Calculated properties

With r2SCAN disordered spins, we obtain for MgMn6In2Ga2Sn2 [P6/mmm, hexagonal] (transition: Néel) a mean-field Néel temperature T_N from disordered spin configurations of 648 K. Calculations on CsK2BO3 [Pmmn] with G0W0 with the Bethe-Salpeter equation (from r2SCAN) (remark: estimated for the indirect exciton, with the direct one at 4.94 eV) yield a theoretical G0W0+BSE optical gap of 4.80 eV. Calculations on Cs4Cu3O4 [I4/mmm, tetragonal] with r2SCAN+rVV10 yield a magnetic moment of 0.00 Bohr magnetons per atom. With r2SCAN, we obtain for Mg3Au [P42/mnm, tetragonal] a ρ_calc of 5.03 g cm⁻³, a signed distance to the hull of all other phases (positive above) of 87 meV per atom, a cohesive energy of 2.49 eV per atom and an electronic density of states at the Fermi level N(E_F) of 0.31 per eV per atom. Calculations on Ba2LaCuZrO7 [I4mm, tetragonal] with r2SCAN yield a ρ_calc of 6.48 g cm⁻³, a signed distance to the hull of all other phases (positive above) of 42 meV per atom and a cohesive energy of 6.00 eV per atom. With r2SCAN+rVV10, we obtain for EuIn2O4 [Fd-3m, cubic] a largest local moment of 6.47 μ_B, a magnetization of 0.00 T and an energy gain of the FM state over the most stable alternative spin configuration of -5.3 meV per magnetic atom. Calculations on Cd2P3I [C2/c, monoclinic] with PBE yield a ρ_calc of 4.98 g cm⁻³, a signed distance to the hull of all other phases (positive above) of 25 meV per atom and a cohesive energy of 2.45 eV per atom. Calculations on Ba4CaCu2O6(CO3) [Amm2, orthorhombic] with r2SCAN yield a formation enthalpy of -2.31 eV per atom. Calculations on KV(SO4)2 [C2/m, monoclinic] with r2SCAN (remark: the magnetic order is undecided) yield a largest local moment of 1.55 μ_B, a magnetization of 0.14 T and an energy gain of the FM state over the most stable alternative spin configuration of 0.0 meV per magnetic atom. Calculations on PaUMo2B6 [P-6m2] with PBE yield an average volume per atom of 11.9 Å³/atom. With r2SCAN, we obtain for LiMn2AgSb2 [P4222] a magnetic moment of 0.00 Bohr magnetons per atom. Calculations on LaFe4B4 [P42/n, tetragonal] with PBE yield an average volume per atom of 10.7 Å³/atom. With HSE06, we obtain for NaSrPtH3 [P63/mmc, hexagonal] an average volume per atom of 15.0 Å³/atom. Calculations on Rb3V2Br9 [P63/mmc, hexagonal] with r2SCAN+U+rVV10 yield an average volume per atom of 30.8 Å³/atom. Calculations on RbLiPtTe2 [P21/m, monoclinic] with HSE06 yield a theoretical minimum direct energy gap of 1.92 eV. Calculations on KMgSb [P4/nmm, tetragonal] with diffusion Monte Carlo on cohesion (with LDA's fixed nodes) yield a DMC atomization energy per atom of 2.40 eV per atom. With HSEsol, we obtain for Lu2O2IF [Cmcm, orthorhombic] a magnetic moment of 0.00 Bohr magnetons per atom. With r2SCAN, we obtain for LiMoF4 [Cmmm, orthorhombic] a ρ_calc of 4.27 g cm⁻³, a signed distance to the hull of all other phases (positive above) of -1 meV per atom and a cohesive energy of 4.58 eV per atom. With r2SCAN, we obtain for NaBa4Bi3O12 [Im-3m, cubic] a ρ_calc of 7.36 g cm⁻³, a signed distance to the hull of all other phases (positive above) of -42 meV per atom and a cohesive energy of 4.50 eV per atom. With r2SCAN, we obtain for ordered Mg0.25Zn0.75Se [P-43m, cubic] a theoretical minimum direct energy gap of 2.13 eV. With HSEsol, we obtain for RbTlCl2F2 [Cmcm, orthorhombic] a magnetic moment of 0.00 Bohr magnetons per atom. Calculations on Sc3TiAs4 [P4/mmm, tetragonal] with r2SCAN yield an average volume per atom of 19.6 Å³/atom. With r2SCAN+rVV10, we obtain for Tl2SnS3 [C2/m, monoclinic] an average volume per atom of 26.6 Å³/atom. When it is measured, the volume is 27.15 Å³/atom (diffraction). With r2SCAN, we obtain for SrNiZnP2 [P4/nmm, tetragonal] (no spin) a modulus of rigidity of 29 GPa and a tensile modulus of 78 GPa.